Simulation summary

[r2SCAN] Hf2Si (space group I4/mcm): calculated electronic band gap = 0.00 eV
[HSE06] Co3AgCu4 (space group Cm), +2.25% shear strain between [100] and [010]: calculated electronic band gap = 0.00 eV
[HSE06] ordered In₀.₃₇₅Ga₀.₅Al₀.₁₂₅P (space group Pm, No. 6): calculated electronic band gap = 1.70 eV
[HSE06] Y₄RuNi₃ (space group I4/mmm, No. 139), I4/mmm-ordered, unlike-pair fraction 42%: calculated electronic band gap = 0.00 eV
[r2SCAN-L] V4Ru4Zn3Cu (space group I4mm): calculated electronic band gap = 0.00 eV
[r2SCAN] Ti₄Au (space group Fmmm, No. 69): calculated electronic band gap = 0.00 eV
[LAK] SnClI (space group Pnma, No. 62), +0.5% uniaxial deformation along [010]: calculated electronic band gap = 2.90 eV
[PBEsol] Mg3Cu2Hg2P4 (space group P-3m1): calculated electronic band gap = 0.00 eV
[r2SCAN] Ga2Al3P5 (space group Cm), on the lattice of Ga2Al3As5: calculated electronic band gap = 2.08 eV
[HSE06] MoPtAu (space group Cmmm, No. 65): calculated electronic band gap = 0.00 eV
[HSE12s] BaMgAg₂Au₃ (space group C2, No. 5): calculated electronic band gap = 0.00 eV
[HSE06] CoNi₄Ru₂Al₄ (space group P3m1, No. 156), [112̄0]–[11̄00] shear strain: +0.75%: calculated electronic band gap = 0.00 eV
[PBEsol+DMFT] ordered Mg₀.₅Cd₀.₅Mn₂SSe₂ (space group P1, No. 1), keeping the MgCdZn₄S₂Se₄ lattice: calculated electronic band gap = 2.24 eV
[HSEsol] CoPd₃In₂ (space group Cm, No. 8), keeping the CoCu₃In₂ lattice: calculated electronic band gap = 0.00 eV
[r2SCAN] PtTl₂F₆ (space group P3̄m1, No. 164), +3% uniaxial deformation along [11̄00], cell otherwise fixed: calculated electronic band gap = 2.65 eV
[DD-r2SCANH] C₁₆H₁₁IS (space group P1, No. 1): calculated electronic band gap = 3.28 eV
[r2SCAN+rVV10] PdPtNi₂Ge₂ (space group P4mm, No. 99): calculated electronic band gap = 0.00 eV
[HSE06] InCoS₂ (space group P6₃/mmc, No. 194): calculated electronic band gap = 0.00 eV
[HSE06+D3(BJ)] VSnPtSe₆ (space group Cm, No. 8), antiferromagnetic order between adjacent (010) planes: calculated electronic band gap = 0.00 eV
[r2SCANh] β-oxygen (O): calculated electronic band gap = 3.61 eV
[HSE06] ordered Sn₀.₅Ge₀.₅Pb₅ (space group P3m1, No. 156): calculated electronic band gap = 0.00 eV
[HSE06+D3] C₇H₅N₃S₆ (space group P1̄, No. 2): calculated electronic band gap = 1.28 eV
[r2SCAN] ordered Zn₂S₀.₅Se₀.₅Po (space group I4̄2m, No. 121), +1% uniaxial deformation along [110]: calculated electronic band gap = 0.53 eV
[PBE0] ordered HgBeSe₀.₅Te₁.₅ (space group P3m1, No. 156): calculated electronic band gap = 1.17 eV
[r2SCAN] V₂O (space group P3̄m1, No. 164): calculated electronic band gap = 0.00 eV
[LDA] ordered Sr₀.₅Ca₀.₅HfO₃ (space group P4/mmm, No. 123): calculated electronic band gap = 3.58 eV
[HSE06] LaMnSiN (space group P4/nmm), spins alternating (110) planes: calculated electronic band gap = 0.00 eV
[LDA] RhCu₂ (space group Cmcm, No. 63): calculated electronic band gap = 0.00 eV
[PBEsol] Mg₂SnGe₂O₈ (space group C2/m, No. 12): calculated electronic band gap = 2.69 eV
[HSE06] ordered In₀.₈Al₀.₂N (space group Cm, No. 8), under biaxial strain of -1.5% in the (001) plane, other dimensions fixed: calculated electronic band gap = 1.20 eV
[MS1] B2 PdCu (space group Pm3̄m, No. 221): calculated electronic band gap = 0.00 eV; vs lab value: band gap 0 eV (metallic, no gap)
[PBEsol] CmCl₃ (space group P6₃/m, No. 176), [112̄0]–[11̄00] shear strain: +1.2%: calculated electronic band gap = 2.53 eV